DFT results

Compound, Symmetry, Case, Method, Remark, Result, experiment
Bi4Se3Te3, P2/m, "sheet, 1 layer", LDA, -, theoretical Eg 0.91 eV, -
ordered Ba0.5Ca0.5ZrO3, "I-42m, #121", -, LDA, -, electron band mass 1.00 m_e, -
K3Pb, Pm-3m, -, PBEsol, -, density ρ 3.025 g cm⁻³; mean nearest-neighbor separation 3.979 angstrom; lattice parameter along the a axis 5.627 angstrom; mean interatomic distance between potassium and its 12 nearest neighbouring atoms 3.979 angstrom; mean interatomic distance between lead and its 12 nearest neighbouring atoms 3.979 angstrom, -
MgTiO3, C2/m, "neutral O vacancy (5-fold site), 30-atom cell", r2SCAN, -, mean outward relaxation of the nearest neighbours around the defect 0.058 angstrom; maximum host-atom displacement 0.073 angstrom, -
Si2P2O(010) slab, "Cmc21, #36", d_slab = 12.7 Å, PBEsol, -, electron affinity (EA) 4.27 eV, -
InGa2N3, "R3, #146", "aluminum atom occupying an indium lattice site (site 2 of 2), 1 in every 4 substituted", PBE, -, "lattice parameter along the a axis 5.719 angstrom; unit-cell edge length c 16.10 angstrom; ⟨dNN⟩ (dopant site, 4-fold coordination) 1.912 angstrom; relative change in volume per atom -3.578 %", -
ScInN2, R-3m, "(11-20) surface, 8.2 Å film", LDA, -, workfunction 4.52 eV, -
ordered Si1.5Ge0.5C, "I-4m2, #119", -, r2SCAN+rVV10, -, electronic DOS in a window of about ±0.4 eV centered on the Fermi energy 0.151 states/eV per atom, -
ScInNb2S4Se4, "Cm, #8", -, rev-vdW-DF2, -, volume per atom 22.9 A^3/atom, -
MgZnGe4O10, Amm2, "neutral Ge vacancy (site 2 of 2), 48-atom cell", PBE, -, theoretical max. energy gap near EF 1.541 eV; theoretical electronic gap between occupied and empty levels 0.124 eV, -
ordered Mg0.25Zn0.75O, "I-42m, #121", -, PBE, -, lattice parameter along the a axis 4.621 angstrom; unit-cell edge length c 9.236 angstrom, -
Ga3P2As, "Imm2, #44", -, LDA, -, volume per atom 20.8 A^3/atom, -
Al2PSb, P3m1, -, PBEsol, -, C44 26.90 GPa, -
AlInO3(11-20) slab, "R3c, #161", d_slab = 7.7 Å, HSE06@PBE, -, theoretical Eg (direct) 3.301 eV, -
ordered K2Se0.5Te0.5(11-20) slab, "R-3m, #166", d_slab = 8.3 Å, PBE, -, electron affinity (EA) 2.07 eV, -
WS2O, "P4/mmm, #123", -, LDA, -, electronic DOS in a window of about ±0.4 eV centered on the Fermi energy 0.316 states/eV per atom, -
RuCuAl4, R-3m, "neutral Al-on-Ru antisite, 24-atom cell, from the pure elements", LDA, doubtful: it includes the strain energy of another functional's geometry, formation energy E_f 1.22 eV, -
MnP-type RhGe, -, -, MACE-MPA-0 (machine-learned potential), -, enthalpy of formation -0.57 eV atom⁻¹, formation enthalpy = -110 kJ/mol (by direct synthesis calorimetry)
Ba2Sn, Pnma, "Cd substituting for Sn, 1 in 8", PBEsol, -, "lattice parameter along the a axis 8.218 angstrom; b 5.652 angstrom; unit-cell edge length c 10.62 angstrom; ⟨dNN⟩ (dopant site, 9-fold coordination) 3.705 angstrom; relative change in volume per atom -1.098 %", -
TiWCP, R3m, "(11-20) surface, 7.8 Å film", r2SCAN, -, surface energy 2.13 J m⁻², -
LaYAl2O6, "R32, #155", "neutral aluminum vacancy defect, 40 atoms/cell", PBE, -, mean outward relaxation of the nearest neighbours around the defect 0.143 angstrom; maximum host-atom displacement 0.607 angstrom, -
ordered Sn0.5Si0.5O2(100) slab, "Pmn21, #31", d_slab = 7.5 Å, MACE-MPA-0 (machine-learned potential), -, surface energy 1.35 J m⁻², -
SrCaSi(010) slab, "Pnma, #62", d_slab = 9.8 Å, PBE, -, theoretical Eg (direct) 0.370 eV, -
ordered MoS0.5Se1.5, "P21/m, #11", "two-dimensional structure, 2-layer slab", PBE+D3(BJ), -, ionization potential (IP) 5.40 eV, -
VW3, "Cmmm, #65", -, LDA, doubtful: it includes the strain energy of another functional's geometry, enthalpy of formation -0.04 eV atom⁻¹, -
Si3CGe2(11-20) slab, "P3m1, #156", d_slab = 7.3 Å, PBE, -, workfunction 4.59 eV, -
SnSSe(110) slab, "I41md, #109", d_slab = 10.6 Å, LDA, -, ionization potential (IP) 5.96 eV, -
HfSnS4, "Imma, #74", -, PBE0, -, theoretical Eg 1.83 eV, -
WC-type NbN, P-6m2, "neutral N vacancy, 36-atom cell, Nb-rich", r2SCAN, -, formation energy E_f 2.09 eV, -
NbMo3Se8, "Imm2, #44", "tungsten atom occupying a molybdenum lattice site (site 2 of 2), 1 in every 6 substituted", r2SCAN+rVV10, doubtful: it includes the strain energy of another functional's geometry, substitution energy E_sub 0.40 eV, -
Fe2AsPTe6, -, two-dimensional structure, PBEsol, -, net spin moment 0.01 μ_B/atom, -
ordered ZnS0.5Se0.5, "P3m1, #156", "neutral selenium vacancy defect, (0001) biaxial strain ε = -3%, 36-atom cell, relative to the pure elements", PBE, -, formation energy E_f 2.41 eV, -